MgSnN2 (P3m1) by WC (remark: without LO-TO splitting) → highest zone-center phonon frequency 660 cm⁻¹
PtSe<sub>2</sub>, isolated sheet, -2% biaxial strain in its plane by DFT-PBE → ionization potential 5.56 eV
WMoO<sub>5</sub> (Amm2) by DFT-PBE → volume 13.4 Å³ per atom
HfZr3Se8 (I-42m) by MACE-MPA-0 (machine-learned potential) → volume 24.6 Å³ per atom
chalcopyrite AgAlTe<sub>2</sub>, +1.6% biaxial strain in the (001) plane by DFT-PBE → strain normal to the (001) plane -2.103 %
MgPbZr<sub>2</sub>S<sub>6</sub> (Pmm2), +0.5% biaxial strain in the (100) plane by DFT-PBEsol → lattice constant a 4.307 Å, lattice constant b 10.01 Å, lattice constant c 6.322 Å, density 3.693 g/cm³, mean distance to the nearest neighbour 2.440 Å, shortest distance from Zr to its first shell of neighbours 2.320 Å
NbFeSb (F-43m) by DFT (r2SCAN) → lattice constant a 5.924 Å, density 8.643 g/cm³, mean distance to the nearest neighbour 2.565 Å [experiment: a = 5.95 Å (half-Heusler)]
GaIn3N4 (Pmm2) by WC (remark: doubtful) → density of states within about 0.2 eV of the Fermi level 0.011 states/eV per atom
LuAgV<sub>4</sub>O<sub>12</sub> (P-1) by DFT (r2SCAN) (remark: doubtful: it includes the strain energy of another functional's geometry) → formation energy -2.55 eV per atom
AsS (Fm-3m) by MACE-MPA-0 (machine-learned potential) → volume 19.2 Å³ per atom [experiment: AsS (P21/c): volume = 25.03 Å³/atom (293 K, diffraction)]
ordered Hf<sub>0.5</sub>Zr<sub>0.5</sub>O<sub>2</sub> (P2<sub>1</sub>), -1.2% biaxial strain in the (001) plane by PW91 → theoretical band gap 4.04 eV
brannerite-type ZnV<sub>2</sub>O<sub>6</sub>, -3.6% uniaxial strain along [010], other dimensions held by DFT (r2SCAN) (remark: doubtful) → mean electron effective mass 1.52 electron masses
CdHgZnTe3 (Cm) by DFT-PBEsol (remark: doubtful: the gap is so narrow that the bands may be inverted) → hole mass (harmonic mean over directions) 0.062 m_e
Pt3NiAl4 (R3) by DFT-PBEsol → volume 13.9 Å³ per atom
calcite-type ScBO<sub>3</sub>, +1.2% shear strain between [0001] and [1-100] by PET-OMat-S (machine-learned potential) → energy relative to the unstrained cell 0.297 meV/atom, shear stress 0.784 GPa
Pr2NiO4 (P42/ncm) by PBE+U → lattice constant a 5.573 Å, lattice constant c 12.29 Å [experiment: a = 5.49, c = 12.17 Å (diffraction)]